Computed values

Crystal & Space group & expt. & Functional & Result \\
\hline
cubic Eu$_3$Fe$_5$O$_{12}$ & Ia$\bar{3}$d, No. 230 & a = 12.498 Å (garnet) & revPBE+D3 & a-axis length 12.489 Å \\
alpha-Co$_2$Si & - & a = 4.906, b = 3.729, c = 7.09 Å (powder, Guinier X-ray diffraction, on the paper's own axes) & BLYP & a-axis length 5.050 Å; cell parameter along the b axis 3.746 Å; lattice parameter c 7.094 Å \\
NaCl-type LaP & - & a = 6.01 Å (rock-salt) & optB86b-vdW & a-axis length 6.018 Å \\
δ-AlO(OH) & Pmn2$_1$, No. 31 & a = 2.832, b = 4.224, c = 4.713 Å (diffraction, on the paper's own axes) & r²SCAN+D3 & a-axis length 2.825 Å; cell parameter along the b axis 4.208 Å; lattice parameter c 4.697 Å \\
Ag3VO4 & C2/c & a = 10.188, b = 4.975, c = 10.201 Å (single crystal, 153 K, single-crystal X-ray diffraction, on the paper's own axes) & revPBE+D3 & a-axis length 9.812 Å; cell parameter along the b axis 5.053 Å; lattice parameter c 10.211 Å; interaxial angle β 114.99 deg \\
TmPt2 & Fd-3m & a = 7.556 Å (MgCu2 type (C15)) & revTPSS & a-axis length 7.549 Å \\
columbite-type NiNb$_2$O$_6$ & - & a = 14.032, b = 5.687, c = 5.033 Å (diffraction, on the paper's own axes) & rVV10 & a-axis length 14.116 Å; cell parameter along the b axis 5.760 Å; lattice parameter c 5.082 Å \\
B1 LiCl & - & a = 5.144 Å (NaCl structure) & optB86b-vdW & a-axis length 5.096 Å \\
α-Sm & - & a = 3.621, c = 26.25 Å & HSE06 hybrid DFT & a-axis length 3.709 Å; lattice parameter c 26.637 Å \\
tetragonal InPS$_4$ & I$\bar{4}$, No. 82 & a = 5.59 Å (tetragonal) & revPBE & a-axis length 6.039 Å; lattice parameter c 9.252 Å \\
1T-GeI$_2$ & - & a = 4.249 Å (CdI2 type) & DFT (PBE) & a-axis length 4.303 Å; lattice parameter c 7.757 Å \\
monoclinic Cu$_6$Sn$_5$ & C2/c, No. 15 & a = 11.022, b = 7.282, c = 9.827 Å (on the paper's own axes) & PBE+D3 & a-axis length 10.941 Å; cell parameter along the b axis 7.256 Å; lattice parameter c 9.796 Å; interaxial angle β 98.67 deg \\
orthorhombic CaCl$_2$ & Pnnm, No. 58 & a = 6.261, b = 6.429, c = 4.167 Å (298 K, X-ray powder diffraction, on the paper's own axes) & rVV10 & a-axis length 6.161 Å; cell parameter along the b axis 6.482 Å; lattice parameter c 4.135 Å \\
zinc-blende AlP & F$\bar{4}$3m, No. 216 & a = 5.46 Å (cubic) & revPBE+D3 & a-axis length 5.423 Å \\
CrAs & Pnma & a = 5.741, b = 3.486, c = 6.222 Å (diffraction, on the paper's own axes) & revPBE+D3 & a-axis length 5.440 Å; cell parameter along the b axis 3.530 Å; lattice parameter c 5.982 Å \\
cubic Li$_2$ZnGe & F$\bar{4}$3m, No. 216 & a = 6.114 Å (diffraction) & r2SCAN meta-GGA & a-axis length 6.099 Å \\